DFT results

When stillwellite-type BaBAsO5 is calculated with DFT (r2SCAN) (remark: without LO-TO splitting), the maximum zone-center phonon frequency (no LO-TO splitting) is 1119 cm⁻¹.
We ran hybrid DFT (HSE06) on molybdenum(VI) oxide (MoO3) [Pbcn] (remark: without LO-TO splitting) and found that its maximum zone-center phonon frequency (no LO-TO splitting) is 1080 cm⁻¹. When MoO3 (orthorhombic alpha, Pnma) is measured, the highest zone-centre phonon is 994 cm⁻¹ (powder, micro-Raman).
We ran HSEsol on Sr2CdO2I2 [C2/m] (remark: without LO-TO splitting) and found that its maximum zone-center phonon frequency (no LO-TO splitting) is 551 cm⁻¹.
When Ni2Co(PO4)2 [P21/c] is calculated with r2SCAN+U (remark: without LO-TO splitting), the maximum zone-center phonon frequency (no LO-TO splitting) is 1132 cm⁻¹.
When In3VO6 [Ia-3] is calculated with r2SCAN+U (remark: without LO-TO splitting), the maximum zone-center phonon frequency (no LO-TO splitting) is 631 cm⁻¹.
We ran hybrid DFT (HSE06) on NaInW2O8 [P2/c] (remark: without LO-TO splitting) and found that its maximum zone-center phonon frequency (no LO-TO splitting) is 1019 cm⁻¹.
We ran r2SCAN+D4 on Ga4TeSe3 [P63mc] (remark: without LO-TO splitting) and found that its maximum zone-center phonon frequency (no LO-TO splitting) is 303 cm⁻¹.
When Na2Sb4O7 [C2/c] is calculated with r2SCANh (remark: without LO-TO splitting), the maximum zone-center phonon frequency (no LO-TO splitting) is 732 cm⁻¹.